Computed values

Calculations on the (100) surface of SrCaH4 (Pmn21) (9.3 Å film) with optB88-vdW yield an IP of 4.39 eV.
Calculations on the alpha-PbO2-type TiO2 (100) surface (slab thickness = 6.9 Å) with DFT (PBE) yield an IP of 7.80 eV. Experimentally, TiO2 (phase not stated) has an ionisation energy of 7.3 eV.
Calculations on the (110) surface of zinc-blende GaAs (F-43m) (8.0 Å film) with HSE06@PBE yield an IP of 5.32 eV. In the lab, the (110) surface of GaAs (F-43m) shows an ionisation energy of 5.4 eV (single crystal, (110) face, cleaved surface, photoelectric yield spectra).
Calculations on the 2H delafossite CuAlO2 (11-20) surface (slab thickness = 4.3 Å) with DFT (PBE) yield an IP of 4.67 eV.
With DFT-LDA, we obtain for the rhombohedral Al4C3 (11-20) surface (R-3m) (slab thickness = 8.3 Å) an IP of 4.87 eV.
With DFT (PBEsol), we obtain for the MgZnO2 (110) surface (P4/mmm) (slab thickness = 8.5 Å) an IP of 4.57 eV.
Calculations on a slab cut parallel to the (0001) plane of Al2O3 (approximately 9 Å thick, with Ga on the outermost Al sites) with DFT (PBEsol) yield an IP of 6.38 eV.
With HSE06@PBE, we obtain for a neutral sulfur-site vacancy (VS) (site 1 of 6) in a sheet of As2S3 (20-atom host supercell) (remark: doubtful) an IP of 6.16 eV.
Calculations on the TaNbAsP (010) surface (Imm2) (slab thickness = 3.4 Å) with r2SCAN meta-GGA yield an IP of 4.99 eV.
With r2SCAN meta-GGA, we obtain for the Sn5C4Ge (11-20) surface (R3m) (slab thickness = 7.5 Å) an IP of 4.70 eV.
With HSE06@PBE, we obtain for the rock-salt ZnO (001) surface (slab thickness = 4.3 Å) an IP of 6.56 eV. In experiments on ZnO (P63mc), the ionisation energy is 7.4 eV.
With DFT (PBE), we obtain for the (11-20) surface of BaCuP (P63/mmc) (4.2 Å film) an IP of 2.76 eV.
With PW91, we obtain for the Ta3N5 (001) surface (Cmcm) (slab thickness = 15.5 Å) an IP of 4.70 eV. When Ta3N5 (orthorhombic, Cmcm) is measured, the ionisation energy is 6.2 eV (nanostructure, UPS).
With rVV10, we obtain for an isolated sheet of Ge2SSe (Pmc21) (1 layer thick) an IP of 4.87 eV. When Ge2SSe (alloy, Pnma) is measured, the ionisation energy is 5.6 eV (XPS).
With DFT-LDA, we obtain for the K2ClBr (10-10) surface (R-3m) (slab thickness = 6.4 Å) an IP of 5.43 eV.
With DFT (PBEsol), we obtain for the alpha-Ga2O3 (0001) surface (slab thickness = 4.5 Å) an IP of 6.20 eV.
Calculations on the (010) surface of HfO2 (Pca21) (15.2 Å film) with rSCAN yield an IP of 7.45 eV.
With HSE03, we obtain for the alpha-cristobalite-like CO2 (001) surface (slab thickness = 9.9 Å) an IP of 10.42 eV.
Calculations on an isolated sheet of rhombohedral Bi2Se3 (layer count 2) with optB88-vdW yield an IP of 5.81 eV.
With DFT-LDA, we obtain for an isolated sheet of Sb2Se2Te (R3m) (layer count 3) (remark: doubtful) an IP of 4.66 eV.
Calculations on an isolated sheet of BiInI2Br4 (P1) (layer count 2) with PBE0@PBE yield an IP of 7.69 eV.
With DFT (PBEsol), we obtain for the (10-11) surface of PbSb2O6-type SrSb2O6 (P-31m) (14.0 Å film) an IP of 6.85 eV.
Calculations on the w-BN (11-20) surface (slab thickness = 7.6 Å) with DFT (PBE) yield an IP of 6.62 eV.
Calculations on the MnMoO4 (001) surface (P2/c) (slab thickness = 4.7 Å) with r2SCAN meta-GGA (remark: not the ground state) yield an IP of 5.04 eV.
Calculations on the Ga3Al2PAs4 (11-20) surface (R3m) (slab thickness = 6.0 Å) with DFT (PBE) yield an IP of 5.23 eV.
Calculations on an isolated sheet of 3R-MoS2 (R3m) (layer count 2) with r2SCAN+D3(BJ)-ATM (remark: doubtful) yield an IP of 5.65 eV. Experimentally, MoS2 (2H monolayer, P63/mmc) has an ionisation energy of 6.02 eV (monolayer, UPS).
Calculations on the InP (110) surface (slab thickness = 8.4 Å) with DFT (PBE) yield an IP of 5.24 eV. Experimentally, it has an ionisation energy of 5.77 eV (single crystal, (110) face, 1x1 surface).
With LAK, we obtain for the cuprite-type Ag2O (111) surface (slab thickness = 5.6 Å) an IP of 5.54 eV.
Calculations on the (010) surface of In2Al2BAs5 (Cm) (7.9 Å film) with DFT-LDA yield an IP of 5.24 eV.
With DFT (PBEsol), we obtain for the zinc-blende SnC (110) surface (7.2-Å-thick slab passivated with hydrogen) an IP of 4.54 eV.
With DFT (PBEsol), we obtain for the BiPO4 (001) surface (Cmcm) (slab thickness = 7.2 Å) an IP of 7.23 eV.
With DFT (PBE), we obtain for the TiSnSe4 (110) surface (Imma) (slab thickness = 10.4 Å) an IP of 5.68 eV.